Calculated properties

With DFT-PBEsol, we obtain for Al8P5Bi2As (Pm) a G_Hill of 36.02 GPa, a VRH Young's modulus of 92.07 GPa, a highest zone-center phonon frequency of the computed cell of 430.6 cm⁻¹, a mixing energy relative to Al8P5As3 and Al8P5Bi3 in the Pm structure of 10.88 meV per atom, a ν_VRH of 0.278 and a longitudinal acoustic velocity (polycrystalline average) of 5.493 km s⁻¹.
With MACE-MPA-0 (machine-learned potential), we obtain for Sc2NiIn (P4/mmm) an E_f of -0.47 eV atom⁻¹.
Calculations on a neutral Y-site vacancy (V_{Y}) in yttrium orthotantalate (Pmn21) (periodic cell with 24 atoms) with DFT-PBEsol yield a M_tot per cell of 3 μB and a maximum local spin moment of 0.768 μB.
Calculations on ZrOsAs (P-62m) with DFT-HSE06 yield a D(E) averaged from about 0.2 eV below to about 0.2 eV above EF of 0.499 states/eV per atom.
Calculations on the (001) Nb6Mn5Ru surface (Immm) (19.4 Å thick layer) with DFT (LDA) (remark: doubtful: it includes the strain energy of another functional's geometry) yield a surface energy σ of 2.90 J/m².
With MS-B86bl, we obtain for In substituting for Mg (site 2 of 2) in SrMg2Pt (R3m) (25% In) a D(E) averaged from about 0.4 eV below to about 0.4 eV above EF of 0.530 states/eV per atom.
With DFT-HSE06, we obtain for the (100) cadmium(II) selenide surface (Pmmn) (10.8 Å thick layer) an ionization energy of 6.32 eV. In the lab, CdSe (P63mc) shows an ionisation energy of 6.6 eV (photoemission threshold).
Calculations on cubic titanium disulphide (Fd-3m) with DFT-r2SCAN yield a lattice parameter a of 9.813 Å.
With DFT-r2SCAN, we obtain for a substitutional F impurity at the C site (F_{C}) in B1 hafnium(IV) carbide (12.5% F-doped) a lattice parameter a of 4.651 Å, a mean dopant-site bond length (CN = 6) of 2.424 Å and a ΔV/V (per-atom volumes) of 0.683 %.
With DFT-PBEsol, we obtain for Fe substituting for Mn (4-fold site) in Y3Mn3S8 (R-3m) (1 in 6) (remark: not the ground state) a D(E) averaged from about 0.4 eV below to about 0.4 eV above EF of 0.310 states/eV per atom, an electron spin polarization in an energy window around EF of 2.17 %, a M_tot per cell of 27.38 μB and a maximum local spin moment of 4.109 μB.
Calculations on the (100) HfAu5 surface (Cmmm) (13.0 Å thick layer) with DFT-HSE06 (remark: doubtful: it includes the strain energy of another functional's geometry) yield a surface energy σ of 1.07 J/m².
With DFT-r2SCAN, we obtain for a neutral Zr-site vacancy (V_{Zr}) in a sheet of ZrTiI4 (periodic cell with 36 atoms) a thickness t measured between outermost atomic centres of 4.361 Å, a mean outward relaxation of the nearest neighbours around the defect of -0.016 Å and a largest displacement of a host atom of 0.436 Å.
With LAK, we obtain for a neutral Al vacancy in Al2WO6 (P-31m) (27-atom cell, from the pure elements) an energy of formation of 12.08 eV.
With rVV10, we obtain for H2VSeO5 (P-1) a lattice parameter a of 5.864 Å, a lattice parameter b of 6.096 Å and a c-axis lattice parameter of 6.373 Å.
Calculations on Ti4CoIr3 (Cmmm) with DFT-HSE06 yield a theoretical energy band gap of 0.00 eV.
With DFT-PBEsol, we obtain for a substitutional Ge impurity at the P site (Ge_{P}) in CsVP2S7 (C2) (1/6 substitution) a M_tot per cell of 5 μB and a maximum local spin moment of 1.507 μB.
With DFT-PBEsol, we obtain for YCuZn (P-62m) a D(E) averaged from about 0.2 eV below to about 0.2 eV above EF of 0.689 states/eV per atom, a G_Hill of 34.56 GPa, a VRH Young's modulus of 91.58 GPa, an elastic stiffness constant C11 of 124.6 GPa, an elastic stiffness constant C12 of 57.91 GPa and an elastic stiffness constant C13 of 76.77 GPa.
With DFT-r2SCAN, we obtain for a substitutional Li impurity at the Hg site (Li_{Hg}) (site 2 of 3) in Hg3Zn3S4Se2 (Cm) (1/9 substitution) a lattice parameter a of 14.99 Å, a lattice parameter b of 3.963 Å, a c-axis lattice parameter of 9.748 Å, a mean dopant-site bond length (CN = 4) of 2.442 Å and a ΔV/V (per-atom volumes) of -1.692 %.
With DFT-r2SCAN, we obtain for the (11-20) surface of YCuSi (P-6m2) (16.3 Å film) a D(E) averaged from about 0.2 eV below to about 0.2 eV above EF of 0.524 states/eV per atom.
With v2-sregTM, we obtain for Mn2FeAl3 (P4/mmm) a D(E) averaged from about 0.2 eV below to about 0.2 eV above EF of 0.556 states/eV per atom, an electron spin polarization in an energy window around EF of -52.13 % and a maximum local spin moment of 2.080 μB.
With DFT-HSE06, we obtain for a neutral Ar interstitial in BaZnGa2Al (I-4m2) (25-atom cell) a D(E) averaged from about 0.4 eV below to about 0.4 eV above EF of 0.224 states/eV per atom.
Calculations on a substitutional Ti impurity at the Sn site (Ti_{Sn}) in Zn2SnSe4 (I-42m) (1/5 substitution) with DFT-r2SCAN yield a substitution energy of -1.78 eV.
With MS0, we obtain for a substitutional Ge impurity at the Al site (Ge_{Al}) in Li5AlS4 (P21/m) (1/4 substitution) a M_tot per cell of 0.999 μB and a maximum local spin moment of 0.203 μB.
With HSEsol, we obtain for the (100) surface of LaMnFeSi2 (I-4m2) (7.9 Å film) a D(E) averaged from about 0.2 eV below to about 0.2 eV above EF of 0.367 states/eV per atom, an electron spin polarization in an energy window around EF of 7.48 % and a maximum local spin moment of 3.922 μB.
Calculations on the (100) surface of Sr2In3Bi2 (C2/m) (11.2 Å film) with DFT-HSE06 yield a D(E) averaged from about 0.2 eV below to about 0.2 eV above EF of 0.381 states/eV per atom.
Calculations on Al2InGaTeSeS2 (Pm) with AM05 (remark: doubtful) yield an electron effective mass of 0.73 m0.
With DFT-r2SCAN, we obtain for Cd5Hg3Te8 (Cm) a lattice parameter a of 8.041 Å, a lattice parameter b of 4.643 Å and a c-axis lattice parameter of 30.41 Å.
Calculations on the (010) surface of TiRu3P2 (Pmc21) (6.8 Å film) with DFT (LDA) (remark: doubtful: the average over energy may be far from the value at the Fermi level itself, and can even change the other way) yield a D(E) averaged from about 0.2 eV below to about 0.2 eV above EF of 0.712 states/eV per atom.
Calculations on the (110) Sc5CoGa4 surface (P4/mmm) (9.1 Å thick layer) with DFT-PBEsol yield an electron work function of 3.77 eV.
With HSE06@PBE, we obtain for a sheet of SnGeS3 (P21/c) (1 layer) an E_vac − E_CBM of 3.40 eV.
With PET-OMat-S (machine-learned potential), we obtain for the (100) surface of Na4LiI5 (Immm) (4.4 Å film) a surface energy σ of 0.13 J/m².
Calculations on a substitutional N impurity at the S site (N_{S}) (site 4 of 8) in Ta2WSnS8 (P1) (1/16 substitution) with HSE12s yield a D(E) averaged from about 0.4 eV below to about 0.4 eV above EF of 0.245 states/eV per atom.